Computed values

Task: estimate the TASK result for monoclinic ZnSiSbAs (Pc) (2 + 2 superlattice).
Answer: calculated band gap 1.46 eV

Task: estimate the r2SCAN+rVV10 result for tetragonal CrHfC$_2$ (I4$_1$/amd) (remark: doubtful).
Answer: volume 10.8 Å³/atom

Task: estimate the r2SCAN meta-GGA result for orthorhombic PbCu$_2$O$_3$ (Pmmn).
Answer: volume 14.5 Å³/atom

When AlB2 (P6/mmm) is measured, the Young's modulus is 500 GPa (single crystal, platelets, tensile, in platelet plane).
Task: estimate the PET-OMAD-S (machine-learned potential) result for hexagonal aluminum diboride (AlB$_2$) (P6/mmm).
Answer: shear modulus (Hill average) 104.8 GPa, Young's modulus (Hill average) 264.5 GPa, elastic constant C11 564.4 GPa, elastic constant C12 97.28 GPa, elastic constant C13 -0.44 GPa and elastic constant C33 394.0 GPa

Q: What does DFT (PBEsol) give for Y2Pt4PbGe (P-3m1) (1 + 1 superlattice)?
A: The volume is 19.4 Å³/atom.

Q: What does DFT-LDA give for cubic Ni$_3$Sb (Pm-3m)?
A: The density of states within about 0.4 eV of the Fermi level is 0.783 states/eV per atom.

Q: What does DFT (PBEsol) give for trigonal Zr$_2$CuAsP (P3m1) (4 + 4 superlattice)?
A: The calculated band gap is 0.00 eV.

Task: estimate the DFT (PBEsol) result for trigonal ordered AlAs$_{0.5}$P$_{0.5}$ (P-3m1) (2 + 2 superlattice).
Answer: density of states within about 0.4 eV of the Fermi level 0.204 states/eV per atom

Q: What does HSE06 hybrid DFT give for monoclinic Ba$_2$Sr$_2$Hg$_3$Ga (Pm) (2 + 2 superlattice)?
A: The calculated band gap is 0.00 eV.

Q: What does DFT (PBEsol) give for monoclinic Ca$_2$Sn$_4$Se$_3$S$_3$ (P2/c) (2 + 2 superlattice)?
A: The volume is 25.0 Å³/atom.

Q: What does WC give for hexagonal Sc$_2$Al (P6$_3$/mmc)?
A: The calculated band gap is 0.00 eV.

When Ag (Fm-3m) is measured, the band gap is 0 eV (a metal, no gap).
Q: What does HSE06 hybrid DFT give for hcp elemental silver (P6$_3$/mmc)?
A: The calculated band gap is 0.00 eV.

Q: What does r2SCAN meta-GGA give for monoclinic WBC (P2/c) (2 + 2 superlattice)?
A: The density of states within about 0.4 eV of the Fermi level is 0.319 states/eV per atom.

Task: estimate the r2SCAN meta-GGA result for orthorhombic Hf$_4$GaSn (Pbcm) (2 + 2 superlattice).
Answer: reflectance at 589 nm 42.57 %, refractive index at 589 nm 3.333, extinction coefficient at 589 nm 2.107, refractive index at 193 nm 2.467 and extinction coefficient at 193 nm 2.499

Q: What does HSE06 hybrid DFT give for lautite (CuAsS) (remark: doubtful)?
A: The calculated band gap is 0.62 eV.

Task: estimate the DFT (PBEsol) result for tetragonal W$_2$RhAg (P4/mmm).
Answer: density of states within about 0.4 eV of the Fermi level 0.828 states/eV per atom

Q: What does MACE-MPA-0 (machine-learned potential) give for monoclinic Ti$_2$AgAu (P2/m) (2 + 2 superlattice)?
A: The shear modulus (Hill average) is 34.56 GPa, the Young's modulus (Hill average) is 94.56 GPa, the Poisson's ratio (Hill average) is 0.368, the longitudinal speed of sound in a polycrystal is 4.126 km/s, the transverse speed of sound in a polycrystal is 1.885 km/s and the elastic Debye temperature is 245.6 K.

Task: estimate the SCAN result for Pd4Ag2ZnHg (P4/mmm) (1 + 1 superlattice).
Answer: formation energy -0.22 eV/atom

Q: What does r2SCAN meta-GGA give for orthorhombic Sr$_2$La$_2$CoRh (Amm2) (1 + 1 superlattice)?
A: The mean distance from Rh to its 2 nearest neighbours is 2.831 Å.

Q: What does r2SCAN+D3(BJ) give for a freestanding sheet of ZrSeHI (two layers, turned 180°, Se over H) (remark: doubtful)?
A: The ionization energy is 3.19 eV.

Q: What does PBEsol+SOC give for GdZr2Pd2 (I4/mmm)?
A: The density of states within about 0.4 eV of the Fermi level is 1.452 states/eV per atom, the largest spin moment on one atom is 6.805 μB and the largest orbital moment on one atom, in size is 0.094 μB.

Q: What does SevenNet-0 (machine-learned potential) give for tetragonal Eu$_2$Li$_2$Te$_2$HF (P-4m2) (1 + 1 superlattice)?
A: The bulk modulus is 42 GPa.

As measured, Fe3Si (Fm-3m) has a band gap of 0 eV (metallic, no gap).
Task: estimate the HSE06 hybrid DFT result for cubic triiron silicide (Fe$_3$Si) (Pm-3n).
Answer: calculated band gap 0.00 eV

Task: estimate the PET-OMat-S (machine-learned potential) result for tetragonal Fe$_2$RbSe$_2$ (I4/mmm).
Answer: elastic constant C44 20.21 GPa, highest zone-centre vibration of the computed cell 234.2 cm⁻¹, Poisson's ratio (Hill average) 0.173, longitudinal speed of sound in a polycrystal 2.976 km/s, transverse speed of sound in a polycrystal 1.872 km/s and elastic Debye temperature 218.1 K